Simulation summary

DFT (PBEsol) run on GaInPSb (space group P3m1) finished: lattice constant a = 4.200 Å, lattice constant c = 7.065 Å
PBE+D3(BJ) run on NbTaS₃Se (space group P3m1) finished: lattice constant a = 3.327 Å, lattice constant c = 11.84 Å
DFT (PBE) run on YSc2InN4 (space group I4/mmm), Ga substituting for Sc, 1 in 8 finished: lattice constant a = 4.712 Å, lattice constant c = 9.224 Å, mean distance from the doped site to its 6 nearest neighbours = 2.340 Å, change in volume per atom = -0.001 %
DFT (r2SCAN) run on titanium(II) sulfide (space group P6₃/mmc) finished: lattice constant a = 3.266 Å, lattice constant c = 6.418 Å [lab value: a = 3.299, c = 6.38 Å (NiAs type)]
DFT (PBEsol) run on yttrium monoaluminate (space group Pnma) finished: lattice constant a = 5.335 Å, lattice constant b = 7.369 Å, lattice constant c = 5.164 Å, density = 5.362 g/cm³, mean distance to the nearest neighbour = 1.972 Å, shortest distance between two atoms = 1.901 Å [lab value: a = 3.68 Å (perovskite, pseudocubic one-formula cell, on the paper's own axes), density = 5.35 g/cm³ (perovskite, from unit-cell volume)]
DFT (LDA) run on TiSi2, (001) film, about 8 Å thick finished: lattice constant a = 4.696 Å, lattice constant b = 4.696 Å, mean distance to the nearest neighbour = 2.495 Å, height between the outermost atoms = 6.371 Å
PBE+D3(BJ) run on In₂O₂ClBr (space group Pmm2) finished: lattice constant a = 3.607 Å, lattice constant b = 4.091 Å, lattice constant c = 8.388 Å, density = 5.058 g/cm³, mean distance to the nearest neighbour = 2.302 Å, mean spacing of the layers = 8.388 Å
r2SCAN+D3(BJ) run on SnHfS₂Se₂ (space group P2/m) finished: lattice constant a = 6.099 Å, lattice constant b = 3.698 Å, lattice constant c = 6.530 Å, density = 5.863 g/cm³, mean distance to the nearest neighbour = 2.599 Å, β of the conventional cell = 93.09 °
DFT (PBE) run on AlInAsSb (space group R3m) finished: lattice constant a = 4.396 Å, lattice constant c = 21.43 Å, density = 4.701 g/cm³, mean distance to the nearest neighbour = 2.585 Å, mean distance from As to its 4 nearest neighbours = 2.638 Å
DFT (PBE) run on CoB (space group Pnma) finished: lattice constant a = 5.175 Å, lattice constant b = 3.064 Å, lattice constant c = 3.923 Å, density = 7.446 g/cm³, mean distance to the nearest neighbour = 1.964 Å, shortest distance between two atoms = 1.844 Å [lab value: a = 5.247, b = 3.045, c = 3.954 Å (Guinier powder XRD, on the paper's own axes), density = 7.29 g/cm³]
PBE+D3(BJ) run on WSnSe4 (space group P-6m2), V substituting for Sn, 1 in 4 finished: lattice constant a = 3.444 Å, lattice constant c = 12.74 Å, mean distance from the doped site to its 6 nearest neighbours = 2.483 Å, change in volume per atom = -2.331 %
DFT (PBEsol) run on vanadium mononitride (space group P6₃mc) finished: lattice constant a = 2.968 Å, lattice constant c = 5.448 Å, density = 5.191 g/cm³, mean distance to the nearest neighbour = 1.850 Å, shortest distance between two atoms = 1.850 Å [lab value: VN (NaCl type, Fm-3m): density = 6.102 g/cm³ (X-ray density)]
DFT (r2SCAN) run on C16 FeZr₂, Mn-for-Fe substitution (Mn(Fe)), dopant: Mn, 25% finished: lattice constant a = 6.230 Å, lattice constant c = 5.758 Å, mean distance from the doped site to its 10 nearest neighbours = 2.738 Å, change in volume per atom = 0.307 %
DFT (LDA) run on Ti₃CN₂ (space group P2₁/m), B-for-N substitution (B(N)) (site 1 of 2), dopant: B, 25% finished: lattice constant a = 5.200 Å, lattice constant b = 2.996 Å, lattice constant c = 7.372 Å, mean distance from the doped site to its 6 nearest neighbours = 2.153 Å, change in volume per atom = 2.890 %
DFT (PBEsol) run on TaTiSi₄ (space group P2/c) finished: lattice constant a = 4.759 Å, lattice constant b = 8.564 Å, lattice constant c = 4.761 Å, density = 6.723 g/cm³, mean distance to the nearest neighbour = 2.522 Å, β of the conventional cell = 119.7 °
DFT (PBE) run on Ge7Si5 (space group P3m1) finished: lattice constant a = 3.967 Å, lattice constant c = 19.67 Å
DFT (PBEsol) run on Cs₂ClBr (space group P4/mmm), S-for-Cl substitution (S(Cl)), substituted fraction x = 1/8 finished: lattice constant a = 5.883 Å, lattice constant c = 4.191 Å, mean distance from the doped site to its 8 nearest neighbours = 3.633 Å, change in volume per atom = 0.292 %
DFT (PBE) run on Pb2ZrTiO6 (space group Pmm2), Bi substituting for Pb, 25% Bi finished: lattice constant a = 4.056 Å, lattice constant b = 8.218 Å, lattice constant c = 4.210 Å, mean distance from the doped site to its 8 nearest neighbours = 2.674 Å, change in volume per atom = -2.142 %
DFT (PBE) run on wurtzite cadmium(II) telluride finished: lattice constant a = 4.676 Å, lattice constant c = 7.664 Å, density = 5.492 g/cm³, mean distance to the nearest neighbour = 2.866 Å, mean distance from Te to its 4 nearest neighbours = 2.867 Å [lab value: a = 4.57, c = 7.47 Å (wurtzite, 298 K), density = 5.9 g/cm³ (wurtzite, 300 K)]
DFT (r2SCAN) run on Al₂CoRh (space group P4/mmm) finished: lattice constant a = 2.920 Å, lattice constant c = 5.771 Å
PBE+D3(BJ) run on Sn₂S₃Se (space group P3m1), Ge-for-Sn substitution (Ge(Sn)) (next to 3 S and 3 Se), substituted fraction x = 1/8 finished: lattice constant a = 3.681 Å, lattice constant c = 11.70 Å, mean distance from the doped site to its 6 nearest neighbours = 2.531 Å, change in volume per atom = -1.679 %
DFT (PBEsol) run on ZnCdMg₂Te₄ (space group P3m1) finished: lattice constant a = 4.488 Å, lattice constant c = 14.78 Å
DFT (PBE) run on spinel Rh₂MgO₄ finished: lattice constant a = 8.625 Å [lab value: a = 8.53 Å (spinel)]
DFT (PBEsol) run on rutile-type ruthenium oxide finished: lattice constant a = 4.469 Å, lattice constant c = 3.093 Å, density = 7.155 g/cm³, mean distance to the nearest neighbour = 1.934 Å, shortest distance between two atoms = 1.934 Å [lab value: a = 4.491, c = 3.106 Å (tetragonal), density = 6970 kg/m³ (tetragonal, 298 K)]
DFT (PBE) run on W₂TaCN₂ (space group Amm2) finished: lattice constant a = 2.858 Å, lattice constant b = 8.783 Å, lattice constant c = 5.076 Å, density = 15.34 g/cm³, mean distance to the nearest neighbour = 2.207 Å, shortest distance between two atoms = 2.198 Å
DFT (PBEsol) run on AlGaSc₂N₄ (space group P3m1) finished: lattice constant a = 3.319 Å, lattice constant c = 10.50 Å, density = 4.022 g/cm³, mean distance to the nearest neighbour = 1.975 Å, shortest distance between two atoms = 1.880 Å
DFT (PBE) run on AlB2-type MgB2 (space group P6/mmm) finished: lattice constant a = 3.078 Å, lattice constant c = 3.508 Å [lab value: a = 3.086, c = 3.522 Å (hexagonal)]
DFT (PBEsol) run on GaInS₃ (space group R3c) finished: lattice constant a = 6.356 Å, lattice constant c = 17.02 Å, density = 4.696 g/cm³, mean distance to the nearest neighbour = 2.415 Å, mean distance from Ga to its 6 nearest neighbours = 2.487 Å
rev-vdW-DF2 run on WMoTe4 (space group P-6m2), P substituting for Te (next to 3 W), 1 in 16 finished: lattice constant a = 3.524 Å, lattice constant c = 13.90 Å, mean distance from the doped site to its 3 nearest neighbours = 2.417 Å, change in volume per atom = -1.890 %
DFT (PBE) run on ZnCdSSe (space group Pmm2), Al-for-Zn substitution (Al(Zn)), doped with 25% aluminum and biaxially strained by +2% in the (010) plane (tetragonal {100}) finished: lattice constant a = 4.101 Å, lattice constant b = 4.156 Å, lattice constant c = 6.004 Å, mean distance from the doped site to its 4 nearest neighbours = 2.415 Å, change in volume per atom = 1.030 %
DFT (PBEsol) run on CuZnSe2 (space group R3m) finished: lattice constant a = 3.892 Å, lattice constant c = 19.24 Å, density = 5.661 g/cm³, mean distance to the nearest neighbour = 2.380 Å, shortest distance between two atoms = 2.362 Å
PBE+D3(BJ) run on VTaO₅ (space group P2₁/m) finished: lattice constant a = 6.476 Å, lattice constant b = 3.754 Å, lattice constant c = 6.998 Å, density = 6.089 g/cm³, mean distance to the nearest neighbour = 1.794 Å, β of the conventional cell = 90.45 °